First-principles data

compound	space group	system	expt.	theory	volume [Å3/atom]
Ta6S	P-1	-	volume 17.26 Å³/atom (diffraction)	PBEsol	17.1
Sc2TeSe	Cm	-	-	r²SCAN	23.2
HgCd3Se2Te2	P3m1	-	-	r2SCANh	31.8
Ta3Ti3WIr5	Cmm2	under 10 GPa	-	HSE06	14.9
chalcopyrite MgGeAs2	-	under 0.5 GPa	-	MACE-MPA-0 (machine-learned potential)	25.4
C10H6O6	C2/c	under 3 GPa	C10H6O6 (C2/c) at ambient pressure: volume 10.47 Å³/atom (296 K, diffraction)	r2SCAN+D3(BJ)	8.6
CoPt	Pnma	-	CoPt (P4/mmm): volume 13.34 Å³/atom (diffraction)	HSE06	14.2
Fe4CoNi15	P4/mmm	under 3 GPa	-	HSE06	11.0
MoPtCo	Cmmm	-	-	HSE06	13.4
Ag2ZnSiSSe3	Cm	ordering with Cm symmetry, 50% of pairs unlike	-	HSE06	23.6
Zn8Te3Se5	Cm	-	-	rVV10	25.8
SnGe2STe2	P-3m1	at 1 GPa	-	LDA	24.6
Rh2Co	Cm	parallel magnetic moments	-	PBEsol	12.7
InB3N4	Amm2	biaxially strained by -0.75% in the (010) plane	-	TPSS	9.9
Na2ThP2	P-3m1	-	-	r2SCAN+SOC	24.5
ZrSnSe2S2	P-4	biaxially strained by +1.6% in the (110) plane	-	SevenNet-0 (machine-learned potential)	33.5